1. L10 AgAu (space group P4/mmm), -1% uniaxial strain along [100]: PBE volume 18.0 Å³/atom
2. Cd2AsI (space group R-3m, No. 166): PBE lattice parameter a 4.236 angstrom, c-axis lattice parameter 21.55 angstrom, D_calc 6.346 g cm⁻³, avg. NN distance rNN 2.929 angstrom
3. Ni12Ca2As7 (space group P-6, No. 174): PBE lattice parameter a 9.394 angstrom, c-axis lattice parameter 3.828 angstrom
4. FeLiPO4 (space group I-4, No. 82), spin-polarized, FM: r2SCAN formation energy -2.19 eV/atom; vs lab value: FeLiPO4 (triphylite, Pnma): formation enthalpy = -1616 kJ/mol (298 K)
5. LaAs (space group F-43m): SevenNet-0 (machine-learned potential) modulus of rigidity (Hill average) 8.88 GPa, Young's modulus (Voigt–Reuss–Hill average) 25.20 GPa, ΔE relative to the B1 phase 467.3 meV per atom
6. PbSi5 (space group P3m1, No. 156): PBE electronic DOS in a window of about ±0.2 eV centered on the Fermi energy 0.150 states/eV per atom, modulus of rigidity (Hill average) 37.65 GPa, Young's modulus (Voigt–Reuss–Hill average) 94.92 GPa, single-crystal elastic constant C11 117.0 GPa, single-crystal elastic constant C12 43.44 GPa, single-crystal elastic constant C13 34.40 GPa
7. D023 Al3Hf (space group I4/mmm, No. 139), +1% [001] uniaxial strain: LDA electronic DOS in a window of about ±0.2 eV centered on the Fermi energy 0.273 states/eV per atom
8. WGeV (space group I4mm, No. 107): SevenNet-l3i5 (machine-learned potential) formation energy -0.12 eV/atom
9. VNb2TaO10 (space group Pm, No. 6), -1.5% [100] uniaxial strain, lateral dimensions fixed: PBEsol energy difference ΔE with respect to the unstrained lattice 2.899 meV per atom, uniaxial stress (+ tensile, − compressive) -4.385 GPa
10. PdBi (space group P63/mmc): PBEsol (remark: doubtful) average electron speed at the Fermi level 7.943 10⁵ m/s
11. PbSrHfSnO6 (space group Pmmm), at 9 GPa: PBE volume 13.4 Å³/atom
12. TaTiN2 (space group Imm2), +3% biaxial strain in the (010) plane: PBE d_max from Ta to its first coordination shell 2.226 angstrom, strain perpendicular to the (010) plane -0.836 %
13. rock-salt VN: GFN1-xTB (tight binding) volume 8.3 Å³/atom; vs lab value: volume = 8.79 Å³/atom (diffraction)
14. Mg2SSe (space group P3m1): PBEsol volume 24.3 Å³/atom
15. Cr5Te8 (space group P-3m1): LDA volume 23.3 Å³/atom
16. GaInSb2 (space group Ima2, No. 46): WC formation energy -0.08 eV/atom
17. Cu2SeBr2 (space group Pmmm, No. 47): r2SCAN+D3(BJ) volume 26.3 Å³/atom
18. MoW3Se2Te6 (space group Pm, No. 6): r2SCAN+D3(BJ) lattice parameter a 6.197 angstrom, unit-cell parameter b 3.437 angstrom, c-axis lattice parameter 14.13 angstrom, D_calc 8.672 g cm⁻³, avg. NN distance rNN 2.671 angstrom, conventional unit-cell parameter β 91.02 deg
19. TiZrMgO5 (space group Amm2, No. 38), applied [100]–[010] shear of +3%: r2SCAN (remark: doubtful) electron effective mass m* 2.95 m₀
20. CoFe7 (space group P2/m, No. 10), (100) plane strained biaxially by +1.6%: PBE volume 11.7 Å³/atom
21. BaSr2Ru3O9 (space group P4/mmm), -1% uniaxial strain along [100]: MACE-MPA-0 (machine-learned potential) energy difference ΔE with respect to the unstrained lattice 0.546 meV per atom, uniaxial stress (+ tensile, − compressive) -1.355 GPa
22. HfSeTe, atomically thin sheet: PBE formation energy -1.10 eV/atom
23. Sr2Bi2Te5 (space group P-3m1): rVV10 D_calc 5.947 g cm⁻³, avg. NN distance rNN 3.216 angstrom, lattice parameter a 4.879 angstrom, c-axis lattice parameter 16.68 angstrom, average distance from the Sr site to its 3 nearest neighbors 3.173 angstrom
24. PbGaO2 (space group P6_3/mmc, No. 194): LDA electronic DOS in a window of about ±0.2 eV centered on the Fermi energy 0.448 states/eV per atom